Computed values

PET-OMAD-S+D3(BJ) (machine-learned potential) gives monoclinic GaNbS4 (No. 10) ((100) in-plane biaxial strain of -1%) an average volume per atom of 17.9 Å³ per atom.
In experiments on PtGe (Pnma), the volume is 16.14 Å³/atom (diffraction). MACE-MPA-0 (machine-learned potential) gives PtGe (P63/mmc) an average volume per atom of 17.5 Å³ per atom.
PBEsol predicts that tetragonal Ag2Cd (No. 139) has an average volume per atom of 17.7 Å³ per atom.
In experiments on unstrained InP (F-43m), the volume is 25.03 Å³/atom (diffraction). vdW-DF-cx gives ZB InP ((110) in-plane biaxial strain of +2.4%) an average volume per atom of 27.0 Å³ per atom.
PET-OMAD-S (machine-learned potential) gives orthorhombic Ba3O9Ti2Zr (No. 25) (uniaxial [001] strain of +1%) an average volume per atom of 13.5 Å³ per atom.
PBE predicts that cubic F6MnZr has an average volume per atom of 17.9 Å³ per atom.
MACE-MPA-0 (machine-learned potential) predicts that hexagonal GeORu2 (No. 187) has an average volume per atom of 12.8 Å³ per atom.
PBE gives SnGeO4 (Pnc2) an average volume per atom of 11.0 Å³ per atom.
PET-OMAD-S (machine-learned potential) gives orthorhombic CN3Nb3V (No. 25) (uniaxial [010] strain of +1%) an average volume per atom of 10.3 Å³ per atom.
SevenNet-l3i5 (machine-learned potential) predicts that Ge4S3Se5 (C2) (+2% biaxial strain in the (001) plane) has an average volume per atom of 28.8 Å³ per atom.
PBE+U gives orthorhombic Cu2Li2MnO4 (No. 63) an average volume per atom of 10.8 Å³ per atom.
MACE-MPA-0 (machine-learned potential) predicts that orthorhombic GaIn3P3Sb (No. 25) has an average volume per atom of 27.2 Å³ per atom.